Computed values

2H-WSe2 (P63/mmc), +6.75% shear strain between [1-100] and [11-20] by HSE06+D3 (remark: without LO-TO splitting) -> highest phonon wavenumber at q = 0 (without LO–TO splitting) 323 cm^-1 [measured: unstrained WSe2 (P63/mmc): highest zone-centre phonon = 310 cm⁻¹ (resonant Raman scattering)]